Calculated properties

We ran GGA-PBEsol on Ag1 Ti2 [I4/mmm, tetragonal] and found that its resistivity from phonons at 300 K (in the basal plane) is 29.89 μΩ cm, its resistivity from phonons at 300 K (along c) is 20.85 μΩ cm, its electron-phonon coupling constant λ is 0.420 and its electrons' mean free path at 300 K is 5.952 nm. Measurements on ZrO2 (P42/nmc) at ambient pressure find a = 3.596, c = 5.177 Å (diffraction). Measurements on ZrO2 (tetragonal, P42/nmc) at ambient pressure find a density of 6.1 g/cm³. We ran GGA-PBEsol on ZrO2 [P42/nmc] (at 5 GPa) and found that its lattice constant a is 3.561 Å, its lattice constant c is 5.116 Å, its density is 6.306 g/cm³, its mean distance to the nearest neighbour is 2.073 Å, its shortest distance from O to its first shell of neighbours is 2.073 Å and its longest distance from O to its first shell of neighbours is 2.073 Å. In the lab, Cs2SnCl6 (Fm-3m) shows a volume of 30.77 Å³/atom (diffraction). We ran PET-OMAD-S (machine-learned potential) on vacancy-ordered double perovskite Cs$_2$SnCl$_6$ and found that its volume is 30.8 Å³ per atom. We ran GGA-PBEsol on Rb6 Se1 Te2 [Immm, orthorhombic] and found that its formation energy is -1.00 eV per atom. We ran GLLB-SC on rock-salt RbI [Fm-3m] (at 2 GPa) and found that its hole mass (harmonic mean over directions) is 1.025 m_e. We ran HSEsol on B2 N1 P1 [Amm2, orthorhombic] and found that its theoretical smallest direct gap is 1.890 eV. When Al3 Cu1 Ni1 [P3m1, trigonal] is calculated with r2SCAN meta-GGA, the elastic constant C33 is 303.4 GPa, the elastic constant C44 is 92.17 GPa, the Drude plasma energy (mean over directions) is 5.647 eV, the Drude plasma energy (in the basal plane) is 5.939 eV, the Drude plasma energy (along c) is 5.014 eV and the resistivity times mean free path, ρλ (mean over directions) is 14.84 10⁻¹⁶ Ω m². We ran revPBE on C3 Hf1 Nb1 W1 [P3m1, trigonal] and found that its density of states within about 0.2 eV of the Fermi level is 0.347 states/eV per atom. Measurements on B1 N1 (cubic, F-43m) find an electron mobility of 200 cm²/(V s) (300 K), a hole mobility of 500 cm²/(V s) (300 K, p-type, acceptor concentration 5e18 cm-3) and a hole mobility of 500 cm²/(V s) (300 K). Measurements on B1 N1 (zincblende, F-43m) find an electron mobility of 200 cm²/(V s) (n-type, highest achieved, donor density 6e16 cm-3). We ran PBEsol on HSE06 bands+SOC on B1 N1 [P$\bar{6}$m2, hexagonal] and found that its electron mobility at 300 K (mean over directions) is 35.75 cm²/(V s), its electron mobility at 300 K (in the basal plane) is 51.57 cm²/(V s), its electron mobility at 300 K (along c) is 4.102 cm²/(V s), its hole mobility at 300 K (mean over directions) is 90.87 cm²/(V s), its hole mobility at 300 K (in the basal plane) is 132.0 cm²/(V s) and its hole mobility at 300 K (along c) is 8.625 cm²/(V s). We ran GGA-PBEsol on B1 YS (uniaxially strained by +2% along [110]) (remark: doubtful) and found that its resistivity at 300 K is 20.0 μΩ cm. Experiment gives MgTe (F-43m) a band gap of 3.6 eV. We ran WC on MgTe [F-43m] and found that its theoretical smallest direct gap is 2.331 eV. When C1 Hf1 N2 Zr2 [P3m1, trigonal] is calculated with GGA-PBEsol, the volume is 12.0 Å³ per atom. When Al1 As3 Ga2 [I$\bar{4}$m2, tetragonal] is calculated with GGA-PBEsol (remark: doubtful), the lattice thermal conductivity along the c axis at 300 K is 21.94 W/(m K). When rock-salt LaP [Fm-3m] (+1.5% uniaxial strain along [001]) is calculated with r2SCAN meta-GGA (remark: doubtful: the gap is so narrow that the bands may be crossed or inverted), the theoretical smallest direct gap is 0.355 eV. When RuTe2 (Pa-3) is measured, the highest zone-centre phonon is 247 cm⁻¹ (single crystal, 80 K, far-infrared reflectance peak). We ran GGA-PBEsol on pyrite-type RuTe$_2$ (remark: without LO-TO splitting) and found that its highest zone-center phonon frequency is 235 cm⁻¹. We ran GGA-PBEsol on Au1 Ge1 Lu1 [P6$_3$mc, hexagonal] (+4.5% (0001) biaxial strain) and found that its theoretical band gap is 0.00 eV.